First-principles data

* Mg₂SnSiO₆ [R3]: LDA formation energy -2.74 eV/atom
* SrI₂ [R3̄m]: HSE (remark: doubtful: it includes the strain energy of another functional's geometry) formation energy -1.97 eV/atom; vs observed: SrI2 (Pbca): formation enthalpy -562 kJ/mol (quoted from a thermochemical compilation)